First-principles data

GGA-PBEsol run on Re2OsC in P63/mmc, #194 finished: K_0 = 411 GPa
r²SCAN run on La6TiRu2N9 in Immm, #71 finished: K_0 = 157 GPa
r2SCAN+rVV10 run on Bi2Hg2TaO4F4 in P21/c, #14 finished: K_0 = 83 GPa
r²SCAN run on Zr2TiPd in Cmcm, #63 finished: K_0 = 115 GPa
r2SCAN+rVV10 run on ScIr2Ga in Fm-3m finished: K_0 = 220 GPa
r²SCAN run on Pd5CdS in P4/mmm, #123 finished: K_0 = 154 GPa
r²SCAN run on Si(BO3)F in R3, #146 finished: K_0 = 20 GPa
r²SCAN run on AcN in Fm-3m, #225 finished: K_0 = 112 GPa
r²SCAN run on GeSe in C2/m, #12 finished: K_0 = 15 GPa; vs experiment: GeSe (Pnma): bulk modulus 37.9 GPa
r2SCAN+D4 run on NbZnSi in Cmcm, #63 finished: K_0 = 146 GPa
r2SCAN+rVV10 run on PbSb3OSe2S2F in C2/m finished: K_0 = 30 GPa
r²SCAN run on Y5NbMo2O16 in P2/c finished: K_0 = 124 GPa
r²SCAN run on Li3Zr2NbIrPt2Ga3 in Imm2, #44 finished: K_0 = 153 GPa
r2SCAN+U run on cubic perovskite SrMnO3 finished: K_0 = 189 GPa; vs experiment: SrMnO3 (4-layer polytype, P63/mmc): bulk modulus 136 GPa (powder, compression in nitrogen medium to 40 GPa)
r²SCAN run on Na4AgAu in P4/mcc, #124 finished: K_0 = 23 GPa
r²SCAN run on IrSiAs3 in Pc, #7 finished: K_0 = 130 GPa
r2SCAN+U run on ZnNi4O5 in I4/m, #87 finished: K_0 = 209 GPa
r2SCAN+rVV10 run on SeO2 in Pna21, #33 finished: K_0 = 24 GPa
r2SCAN+rVV10 run on RuTeS in P213, #198 finished: K_0 = 146 GPa
r²SCAN run on Si19C4 in I-43m, #217 finished: K_0 = 111 GPa
r²SCAN run on TaON in Pca21 finished: K_0 = 241 GPa
r²SCAN run on BaYbHf2O6 in Pmn21, #31 finished: K_0 = 164 GPa
r²SCAN run on TiNiPd2 in P4/mmm finished: K_0 = 202 GPa
r2SCAN+rVV10 run on CdZrSnS4 in Imma, #74 finished: K_0 = 61 GPa